PBEsol run on Li2NbO6Ta (R-3), +1% axial strain in the [11-20] direction finished: computed band gap = 2.8 eV
MACE-MPA-0 (machine-learned potential) run on Fe2MnNi (P4/mmm) finished: shear modulus (Hill average) = 93.52 GPa, Young's modulus (Hill average) = 234.2 GPa, elastic constant C11 = 306.8 GPa, elastic constant C12 = 41.20 GPa, elastic constant C13 = 115.4 GPa, elastic constant C33 = 263.5 GPa
PBE run on CrFeO3 (R-3), +1.2% axial strain in the [0001] direction finished: mean transverse strain = -0.326 %
PBEsol run on BiFeO3 (R3m), at 4 GPa finished: volume = 11 Å³ per atom; vs measured: BiFeO3 (R3c) at ambient pressure: volume = 12.40 Å³/atom (10 K, diffraction)
PET-OMAD-S (machine-learned potential) run on HfTi3C4 (P-43m) finished: volume = 14 Å³ per atom
PBEsol run on half-Heusler ScNiBi (F-43m) finished: bulk modulus = 101 GPa
PBE run on B2 ScRu (Pm-3m), -1.2% uniaxial strain along [001] finished: volume = 16 Å³ per atom; vs measured: unstrained ScRu (Pm-3m): volume = 16.43 Å³/atom (diffraction)
HSE06@PBE run on Al2MgS4, free-standing 2D crystal finished: ionization energy = 6.0 eV
HSE06@PBE run on GeN4SiSn (Pm), biaxially strained by -2% in the (001) plane finished: computed smallest direct gap = 2.918 eV
PBE run on Co3Lu2Si5 (C2/c) finished: magnetic moment = 0.0 μB per atom
SCAN run on AgAu2Sn (F-43m) finished: density of states within about 0.2 eV of the Fermi level = 0.263 states/eV per atom, mean Fermi velocity = 9.742 10⁵ m/s
HSEsol run on Ga2Al2As3Bi (Pm), -0.5% uniaxial strain along [100] (remark: doubtful: the step to a band edge, which was taken from another method's bands, may not hold here) finished: computed band gap = 0.0 eV
PBEsol run on Fe (Im-3m), collinear AFM, moments changing sign from one (001) plane to the next finished: computed band gap = 0.0 eV; vs measured: Fe (Im-3m): band gap = 0 eV (a metal, no gap)
WC run on MoO6Re (P6/mmm) finished: computed band gap = 0.0 eV
vdW-DF-C09 run on B1 AgCl finished: volume = 20 Å³ per atom; vs measured: volume = 21.33 Å³/atom (diffraction)
PBEsol run on SnSb (P4/mmm), +1.5% uniaxial strain along [110] finished: density of states within about 0.2 eV of the Fermi level = 0.568 states/eV per atom
PBE+D3(BJ) run on Cl2Sb2ScTa (P2/m), at 2 GPa finished: longest distance from Cl to its first shell of neighbours = 2.545 Å, change in volume = -4.424 %
PBEsol run on Pb2SSe (P4/nmm), biaxially strained by -1.5% in the (001) plane finished: energy relative to the unstrained cell = 6.012 meV/atom, mean in-plane stress, positive in tension = -2.413 GPa
HSE06@PBE run on S6Se4W5 (Cm), biaxially strained by -2.4% in the (001) plane finished: computed band gap = 1.4 eV
PBEsol run on GeSi3 (P-6m2), biaxially strained by +0.75% in the (11-20) plane (remark: without LO-TO splitting) finished: highest zone-center phonon = 487 cm⁻¹; vs measured: Si0.75Ge0.25 (diamond-type random alloy, Fd-3m): highest zone-centre phonon = 502 cm⁻¹ (film, 300 K, Raman scattering)
PBEsol run on Cs4S3Sn3 (Fmm2) (remark: doubtful) finished: density of states within about 0.2 eV of the Fermi level = 0.313 states/eV per atom
SCAN run on Hf2NbO8Ti (Pmmm), biaxially strained by -1.2% in the (100) plane (remark: doubtful) finished: density of states within about 0.4 eV of the Fermi level = 0.248 states/eV per atom, spin polarisation near the Fermi level = 40.02 %
LDA run on zinc-blende HgSe (F-43m) finished: volume = 28 Å³ per atom; vs measured: volume = 28.07 Å³/atom (diffraction)
PBEsol run on CsLiMn3O6 (C2) finished: volume = 13 Å³ per atom